Computed values

DFT (r2SCAN) run on NbWCN (Pmn21, No. 31) finished: lattice constant a = 2.927 Å, lattice constant b = 5.720 Å, lattice parameter c = 5.098 Å, theoretical density = 11.78 g/cm^3, mean nearest-neighbour (NN) spacing = 2.189 Å
DFT (r2SCAN) run on Sc2As (P-62m, No. 189) (remark: doubtful) finished: intrinsic resistivity at 300 K = 153.2 μΩ·cm
hybrid DFT (HSE06) run on BaLaAgS3 (Cmcm, No. 63), uniaxially strained by +1.5% along [001] finished: theoretical minimum direct energy gap = 2.974 eV, energy difference ΔE with respect to the unstrained lattice = 1.283 meV/atom, stress along the uniaxial loading direction (positive for tension) = 1.025 GPa
LAK run on Ta3Rh5 (Cmmm, No. 65), biaxial ε_∥ = -0.8%, (001) plane finished: electronic DOS in a window of about ±0.2 eV centered on the Fermi energy = 0.649 states/eV per atom
optB88-vdW run on MgHfN2 (Pnma, No. 62) finished: total energy with respect to the R-3m structure = 55.75 meV/atom
DFT-PBEsol run on tau-manganese aluminum (P4/mmm, No. 123), uniaxially strained by +0.5% along [100] finished: cell volume per atom = 12.8 Å3/atom
PET-OMat-S (machine-learned potential) run on CrMoPt8 (P4/m, No. 83) finished: B_0 = 225 GPa
DFT (r2SCAN) run on LiIn2SbS2 (I-4m2) (remark: doubtful) finished: directional harmonic mean hole mass ⟨1/m_h*⟩⁻¹ = 0.193 m_0
PET-OMat-S (machine-learned potential) run on In5Ga2P5As2 (R3m, No. 160), 3 GPa (remark: without LO-TO splitting) finished: maximum zone-center phonon frequency (no LO-TO splitting) = 363 cm⁻¹
DFT (r2SCAN) run on In2NP (P3m1, No. 156) finished: lattice constant a = 3.845 Å, lattice parameter c = 19.05 Å, theoretical density = 5.607 g/cm^3, mean nearest-neighbour (NN) spacing = 2.287 Å, min. N–1NN distance = 2.156 Å, largest N–ligand distance in the first coordination shell = 2.293 Å
hybrid DFT (HSE06) run on TaV3N4 (Cmm2, No. 35) finished: electronic DOS in a window of about ±0.2 eV centered on the Fermi energy = 0.045 states/eV per atom
MACE-MPA-0 (machine-learned potential) run on beta-molybdenum monoboride (Cmcm, No. 63), biaxial ε_∥ = +2.4%, (100) plane (remark: without LO-TO splitting) finished: maximum zone-center phonon frequency (no LO-TO splitting) = 614 cm⁻¹
PET-MAD-S 1.6 (machine-learned potential) run on ZnHfN2 (R-3m, No. 166) (remark: without LO-TO splitting) finished: maximum zone-center phonon frequency (no LO-TO splitting) = 641 cm⁻¹
PET-OMAD-S (machine-learned potential) run on Ga3P2As (P3m1, No. 156) finished: lattice thermal conductivity (κ_xx + κ_yy + κ_zz)/3 at room temperature = 32.82 W/mK, basal-plane (⊥ c) lattice thermal conductivity at room temperature = 34.76 W/mK, c-axis lattice thermal conductivity at room temperature = 28.94 W/mK, directionally averaged lattice thermal conductivity at room temperature without isotope scattering = 33.80 W/mK
DFT (LDA) run on Sc4Pb3Ge (Cm, No. 8) finished: formation energy from the elements = -0.59 eV/atom
HISS run on Sc3PtIn2 (P4/mmm) (remark: doubtful) finished: electronic DOS in a window of about ±0.2 eV centered on the Fermi energy = 0.316 states/eV per atom
DFT (r2SCAN) run on SnGe2Si2 (Cm) finished: cell volume per atom = 23.8 Å3/atom
PET-OMat-S (machine-learned potential) run on Ru3RhAl4 (Cmmm, No. 65) finished: Hill shear modulus = 101.4 GPa, E_VRH = 258.9 GPa, ν_VRH = 0.277, longitudinal sound velocity v_l (polycrystalline) = 6.458 km/s, polycrystalline transverse sound velocity = 3.585 km/s, θ_D from the mean sound velocity = 498.9 K
DFT-PBEsol run on ordered In0.2Ga0.4Al0.4As (Imm2, No. 44) finished: directional harmonic mean hole mass ⟨1/m_h*⟩⁻¹ = 0.127 m_0, Hill shear modulus = 37.43 GPa, E_VRH = 94.73 GPa, ν_VRH = 0.265, calculated Vickers hardness (empirical relation) = 5.652 GPa
DFT-PBEsol run on TaIrPtAl (R3m, No. 160) (remark: doubtful) finished: electronic DOS in a window of about ±0.4 eV centered on the Fermi energy = 0.841 states/eV per atom
MACE-MPA-0 (machine-learned potential) run on delafossite InCuO2 (R-3m) finished: cell volume per atom = 14.4 Å3/atom; vs lab value: volume = 13.60 Å³/atom (diffraction)
DFT-PBEsol run on calcium hexafluoroplumbate (CaPbF6) (Fm-3m, No. 225), 6 GPa finished: frequency of the lowest Γ-point optical mode (negative values denote imaginary frequencies) = -94.51 cm⁻¹, direction-averaged optical dielectric constant = 2.111, direction-averaged n(0) = 1.453, birefringence n_∥ − n_⊥ relative to the optic axis = 0.000
DFT (LDA) run on Li2TlAsTe4 (I-42m, No. 121) (remark: doubtful: it relaxed to a cell whose proportions differ from the given one's by over 8%) finished: theoretical band gap E_g = 0.00 eV
DFT-PBEsol run on nickel monoaluminide (NiAl) (Pmmn, No. 59) finished: polycrystalline transverse sound velocity = 3.421 km/s, θ_D from the mean sound velocity = 499.6 K
HSE06+D3 run on HfRuI6 (P-31m), -1.5% biaxial strain in the (0001) plane finished: theoretical minimum direct energy gap = 2.599 eV, energy difference ΔE with respect to the unstrained lattice = 0.966 meV/atom, average in-plane normal stress (+ tensile, − compressive) = -0.237 GPa
DFT (r2SCAN) run on rocksaline MgMoN2, 6 GPa (remark: without LO-TO splitting) finished: maximum zone-center phonon frequency (no LO-TO splitting) = 814 cm⁻¹
DFT-PBEsol run on ordered Mg0.25Hg0.75S0.5Te0.5 (Pm, No. 6), biaxial ε_∥ = +1.6%, (001) plane finished: frequency of the lowest Γ-point optical mode (negative values denote imaginary frequencies) = 16.76 cm⁻¹
DFT (r2SCAN) run on Ti2TaAu (Ama2, No. 40) finished: λ = 0.434, mean free path of electrons at room temperature = 3.999 nm
DFT-PBEsol run on K2PbGeBr6 (R3, No. 146), 3 GPa finished: low-frequency dielectric constant = 23.4
rVV10 run on 4H-tin(IV) sulfide finished: lattice constant a = 3.740 Å, lattice parameter c = 11.72 Å, theoretical density = 4.278 g/cm^3, mean nearest-neighbour (NN) spacing = 2.623 Å; vs lab value: a = 3.65, c = 11.8 Å (berndtite-4H); SnS2 (hexagonal, P-3m1): density = 4.5 g/cm³
hybrid DFT (HSE06) run on CaNi4GeP2 (P4/mmm, No. 123) finished: frequency of the lowest Γ-point optical mode (negative values denote imaginary frequencies) = 114.3 cm⁻¹
HISS run on Ba2Ga3Si (P6/mmm, No. 191), biaxial ε_∥ = -1%, (11-20) plane finished: electronic DOS in a window of about ±0.4 eV centered on the Fermi energy = 0.344 states/eV per atom, energy difference ΔE with respect to the unstrained lattice = 2.119 meV/atom, average in-plane normal stress (+ tensile, − compressive) = -1.222 GPa